First-principles data

Crystal	Space group	Case	Functional	Remark	Calculated energy band gap [eV]	lab value
Br4 F1 Li5	R3̄m	-	HSE06	-	5.67	-
Al3 As1 In1 N2 P1	P1	-	r2SCANh	-	2.13	-
F2 Ga2 Mo1 O8 W1	P4̄m2	uniaxial [100] strain of +1.6%	HSE06	-	4.80	-
Ge3 Hf3 N8	R3̄m	-	PBE0	-	3.20	-
Al1 Ca1 O6 Sr1 Ta1	F4̄3m	-	PBEsol	-	3.62	-
Be1 Mg3 Te4	Cm	-	CAM-B3LYP	-	5.95	-
Ni2 Pt7	P3̄1m	+2.4% biaxial strain parallel to (112̄0)	HSE06	-	0.00	-
F6 Sr1 Zn2	P3̄1m	-	SOGGA	-	4.50	-
As2 Br1 Cl1 Sr4	P2/m	-1% biaxial strain parallel to (100)	HSE06	-	2.03	-
hexagonal LiO	P63/mmc	-	HSE06	-	4.44	optical gap 3.0 eV (powder, 295 K, UV/Vis diffuse reflectance)
CSi3	P2/m	-	HSE12	-	0.00	-
Be1 Ge2 Mg1 P4	I4̄	cell parameters taken from MgBeSn₂P₄	HSEsol	-	1.57	-
Ga2SeS	P3m1	+1.5% uniaxial strain along [1-100]	rVV10	-	0.56	-
As1 Ga1 In4 Sb4	R3m	pressurized to 6 GPa	HSE06	doubtful	0.24	-
Ge1 Si1 Sn1	Imm2	-	r2SCAN	-	0.00	-
Al2 Ba1 Bi2 O7	R32	-0.75% biaxial strain parallel to (0001)	DD-PBE0	-	5.70	-
Al1 Hf1 Na1 O4	I4̄	cell parameters taken from NaAlVO₄	PBEsol+SOC	-	4.30	-
Ba1 Ge2 Mg4 Si1	P4/mmm	-	SG4	-	0.00	-
Ca3 O4 Zn1	Pm	-	r2SCANh	-	3.25	-
S1 Se2 Sn4 Te1	Cmmm	-	LDA	-	0.00	-
Mg2SSe	I-42d	-	MGGAC	-	4.49	-
Ca1 Sr2 Te3	P3̄m1	-	DD-RSH-CAM	-	2.70	-
Hf1 S4 Sn1	P3̄m1	superlattice with 1/1 periodicity	HSE06+D3(BJ)	-	1.92	-
Ca2 Cl3 O2	C2/m	-	HSE06	-	0.00	-